First-principles data

r2SCAN meta-GGA predicts that monoclinic Cr₃N₂ (C2/m, monoclinic) has a computed band gap of 0.00 eV.
HSE06 hybrid DFT gives trigonal ILiO₆Pt (P3̄1c, trigonal) a computed band gap of 3.80 eV.
HSE06 hybrid DFT gives orthorhombic In₂O₆W (P2₁2₁2₁, orthorhombic) a computed band gap of 4.19 eV.
HSE06 hybrid DFT gives Mn2SiF8 (C2/m) a computed band gap of 6.10 eV.
HSE06 hybrid DFT predicts that Mg5GeBr12 (C2/m) has a computed band gap of 4.21 eV.
HSE06 hybrid DFT predicts that Li3Ni3O3F5 (Cm) has a computed band gap of 1.74 eV.
HSE06 hybrid DFT gives cubic Fe₄IrV (F4̄3m, cubic) a computed band gap of 0.00 eV.
r2SCAN meta-GGA gives orthorhombic La₃O₄Se₃Yb (Amm2, orthorhombic) a computed band gap of 0.16 eV.
r2SCAN+U predicts that YCrF6 (Fm-3m) has a computed band gap of 4.00 eV.
HSE06 hybrid DFT gives tetragonal AsO₁₀V₃ (P4̄m2, tetragonal) a computed band gap of 3.03 eV.
When FeNiSb6 (alloy, Im-3) is measured, the band gap is 0.16 eV (approximate). HSE06 hybrid DFT gives monoclinic FeNiSb₆ (C2/m, monoclinic) a computed band gap of 0.07 eV.
HSE06 hybrid DFT gives rhombohedral Cr₃GeNa₃O₈ (R3̄m, rhombohedral) a computed band gap of 4.74 eV.